First-principles data

At the HSE06 hybrid DFT level, Al5N2P3 (Imm2) shows a calculated band gap of 0.69 eV.
According to DFT (PBEsol), Cs3H2F (Immm) has a calculated band gap of 2.62 eV.
According to HISS+SOC, Ta4Cr3 (P6/mmm) (+1.2% uniaxial strain along [0001]) has a calculated band gap of 0.00 eV.
At the HSE06 hybrid DFT level, BeHgMg<sub>2</sub>Se<sub>4</sub> (R3m, no. 160) shows a calculated band gap of 1.68 eV.
At the HSE06 hybrid DFT level, NaLiBF5 (C2/c) shows a calculated band gap of 9.47 eV.
According to HSE06 hybrid DFT, Ca2PdNiZn (Imm2) (at 20 GPa) has a calculated band gap of 0.00 eV.
According to r2SCAN meta-GGA, AgAlIn2 (Amm2) has a calculated band gap of 0.00 eV.
According to DFT (PBEsol), WPtRu (P4/nmm, no. 129) (keeping the WPtCu lattice) has a calculated band gap of 0.00 eV.
At the r2SCAN meta-GGA level, ScNiMg (P-62m) shows a calculated band gap of 0.00 eV.
At the rev-vdW-DF2 level, Sr<sub>2</sub>AgSn<sub>3</sub> (Cm, no. 8) shows a calculated band gap of 0.00 eV.
According to HSEsol, Zr<sub>3</sub>Cd<sub>3</sub>Cu<sub>2</sub> (P-62m, no. 189) has a calculated band gap of 0.00 eV.
At the r2SCAN meta-GGA level, AgCd<sub>2</sub>InS<sub>4</sub> (I-42m, no. 121) (at a pressure of 6 GPa) shows a calculated band gap of 1.25 eV.
At the r2SCAN meta-GGA level, epsilon-indium(II) selenide (sheared by +1.12% between the [1-100] and [0001] axes) shows a calculated band gap of 0.87 eV. In the lab, unstrained InSe (P-6m2) shows a band gap of 1.31 eV (4 K, near-band-edge photoluminescence peak).
According to HSEsol, MgVGe (P4/nmm, no. 129) (at a pressure of 2 GPa) has a calculated band gap of 0.00 eV.
At the DD-RSH-CAM level, Sc<sub>3</sub>In<sub>3</sub>AlN<sub>7</sub> (R3m, no. 160) (remark: doubtful: the step to a band edge, which was taken from another method's bands, may not hold here) shows a calculated band gap of 2.04 eV.
According to HISS, ScCuSSe (C2/m, no. 12) has a calculated band gap of 2.24 eV.
At the HSE06 hybrid DFT level, Mg2AlTaO6 (Fm-3m) shows a calculated band gap of 3.13 eV.
At the HSE06 hybrid DFT level, alpha-magnesium dihydride (at a pressure of 4.5 GPa) shows a calculated band gap of 4.98 eV.
According to r²SCAN+D4, NaAgZnSiTe<sub>4</sub> (I-4, no. 82) has a calculated band gap of 1.70 eV.
According to SOGGA11-X, SrPdTe (I41md) has a calculated band gap of 2.27 eV.
According to DFT (PBEsol), BaCu<sub>2</sub>Si<sub>2</sub>N (I4/mmm, no. 139) has a calculated band gap of 0.00 eV.
At the HSE06 hybrid DFT level, SnBr<sub>2</sub> (tin dibromide) (C2/m, no. 12) (-0.75% [100] uniaxial strain) shows a calculated band gap of 2.46 eV. In experiments on unstrained SnBr2 (Pnma), the band gap is 3.4 eV.
At the rVV10 level, AgNCO (Cmcm, no. 63) shows a calculated band gap of 1.84 eV. In the lab, it shows an optical gap of 4.0 eV (optical).
At the evGW0@r²SCAN level, InGa<sub>2</sub>P<sub>2</sub>As (I-4m2, no. 119) (at a pressure of 2 GPa) shows a calculated band gap of 1.88 eV.